DFT results

Calculations on wurtzite GaN (space group P63mc) (+3% biaxial strain in the (11-20) plane, other dimensions held) with PBEsol yield a lowest optical phonon at the zone centre (negative if imaginary) of 136.4 cm⁻¹. With PET-OMat-S (machine-learned potential), we obtain for cuprite cuprous oxide (-1.5% uniaxial strain along [111]) (remark: without LO-TO splitting) a highest zone-center phonon of 619 cm⁻¹. Experiment gives unstrained Cu2O (cuprite, Pn-3m) a highest zone-centre phonon of 605 cm⁻¹ (single crystal, infrared reflectance with Kramers-Kronig transformation). Calculations on ZnNaAs (space group No. 129) with HSE06@PBE yield a theoretical band gap of 1.20 eV. With revPBE+D3(BJ), we obtain for willemite-II Si3N4 (space group I-43d) (remark: doubtful: it includes the strain energy of another functional's geometry) an energy relative to the P63/m structure of 54.99 meV/atom. Calculations on an atomically thin sheet of SnMg2Se6S with revPBE (remark: doubtful: it includes the strain energy of another functional's geometry) yield a formation energy of -0.46 eV per atom. Calculations on Ni3Fe (space group I4/mmm) (+2.4% biaxial strain in the (001) plane) with PBEsol yield a volume of 10.8 Å³ per atom. When unstrained Ni3Fe (Pm-3m) is measured, the volume is 11.14 Å³/atom (diffraction). Calculations on orthorhombic tridymite (silica) (space group No. 20) with PBEsol yield a theoretical band gap of 5.51 eV. As measured, SiO2 (amorphous) has a band gap of 9.3 eV (photoconductivity). With PBEsol, we obtain for Zr2HfPb3O9 (space group No. 156) (+1.5% biaxial strain in the (0001) plane) a static dielectric constant of 49.8. Calculations on LiCuS (space group P63/mmc) (+3% biaxial strain in the (0001) plane) with PBEsol yield a hole mass (harmonic mean over directions) of 0.239 m_e. Calculations on WNbS4 (space group No. 8) (-4.5% uniaxial strain along [010]) with r²SCAN+D3(BJ) yield a lattice constant a of 12.30 Å, a lattice constant b of 3.108 Å, a lattice constant c of 5.710 Å, a density of 6.252 g/cm³, a mean distance to the nearest neighbour of 2.408 Å and a shortest distance from S to its first shell of neighbours of 2.395 Å. With LDA, we obtain for MnPS3 (space group C2/m) (-0.75% uniaxial strain along [010]) a largest spin moment on one atom of 4.515 μB. In the lab, unstrained MnPS3 (C2/m) shows an ordered moment of 4.43 μB (for Mn, by neutron diffraction). Calculations on ReO3-type tungsten trioxide with PET-MAD-S 1.6 (machine-learned potential) yield a bulk modulus of 220 GPa. As measured, WO3 (P21/c) has a bulk modulus of 27 GPa. With r2SCAN, we obtain for Al3InZn2O8 (space group No. 8) (-1.5% biaxial strain in the (010) plane) a theoretical band gap of 2.72 eV. Calculations on LiNbO3-type magnesium titanate (space group No. 161) with SevenNet-0+D3(BJ) (machine-learned potential) yield an elastic constant C44 of 64.09 GPa, a Poisson's ratio (Hill average) of 0.310, a longitudinal speed of sound in a polycrystal of 8.157 km/s, a transverse speed of sound in a polycrystal of 4.283 km/s and an elastic Debye temperature of 655.7 K. In the lab, MgTiO3 (R-3) shows a Debye temperature of 687 K (from elastic constants, from the density and sound velocities measured by Liebermann). In the lab, MgTiO3 (ilmenite structure, R-3) shows a longitudinal speed of sound of 8.38 km/s (polycrystal) and a transverse speed of sound of 4.49 km/s (polycrystal). With HSE06@PBE, we obtain for Ba3SrO4 (space group Pm-3m) (+4.5% uniaxial strain along [001]) a theoretical band gap of 3.54 eV. Calculations on Ti2SeS (space group No. 44) (-0.75% biaxial strain in the (100) plane) with GFN1-xTB (tight binding) yield a density of states within about 0.2 eV of the Fermi level of 2.691 states/eV per atom, a mean Fermi velocity of 0.524 10⁵ m/s, an energy relative to the unstrained cell of 0.803 meV/atom and a mean in-plane stress, positive in tension of -1.210 GPa. Calculations on TiMo2N3 (space group P-3m1) with PBE yield a volume of 9.9 Å³ per atom. With MACE-MPA-0 (machine-learned potential), we obtain for hafnium silicate (HfSiO4) (space group No. 4) a formation energy of -3.09 eV per atom. Measurements on HfSiO4 (I41/amd) find a formation enthalpy of -2050 kJ/mol, or -3.542 eV/atom (powder, 298 K, drop solution calorimetry). Calculations on ZrHfN2 (space group No. 187) (+3% biaxial strain in the (0001) plane, other dimensions held) with r2SCAN yield a density of states within about 0.4 eV of the Fermi level of 0.236 states/eV per atom. With CHGNet 0.3.0 (machine-learned potential), we obtain for beta-molybdenum digermanide (space group No. 139) (+1% biaxial strain in the (001) plane, other dimensions held) an energy relative to the unstrained cell of 2.675 meV/atom and a mean in-plane stress, positive in tension of 2.680 GPa. With PET-OMat-S+D3(BJ) (machine-learned potential), we obtain for Sn4Se5S3 (space group No. 8) (+0.5% uniaxial strain along [100]) a volume of 25.1 Å³ per atom. Calculations on FePd (space group No. 221) with WC (remark: not the ground state) yield a formation energy of 0.10 eV per atom. With WC, we obtain for BiGaSc2O6 (space group No. 8) (remark: doubtful: it includes the strain energy of another functional's geometry) a formation energy of -2.50 eV per atom. With PBEsol0, we obtain for PbLi8GeO8 (space group No. 38) a theoretical band gap of 4.15 eV. With PBEsol, we obtain for alpha-calcium hydride a volume of 11.4 Å³ per atom. In experiments on CaH2 (Pnma), the volume is 12.23 Å³/atom (293 K, diffraction). With PBEsol, we obtain for Cr4InAuTe8 (space group No. 216) a magnetic moment of 0.84 μB per atom. Calculations on ZrPb2O (space group Cmmm) with LAK yield a density of states within about 0.2 eV of the Fermi level of 0.548 states/eV per atom. Calculations on an atomically thin sheet of AlBAs2 with LDA yield an electron affinity of 3.64 eV. Calculations on Hf2CS2 (space group No. 139) with LDA (remark: doubtful: it includes the strain energy of another functional's geometry) yield a formation energy of -0.90 eV per atom. Calculations on GeWO5 (space group No. 107) with PBEsol yield a theoretical band gap of 1.85 eV. With LDA, we obtain for NaKH4N2 (space group No. 6) (remark: doubtful) a hole mass (harmonic mean over directions) of 1.092 m_e. With PET-OMat-S (machine-learned potential), we obtain for ScYGe (space group No. 139) a formation energy of -0.75 eV per atom.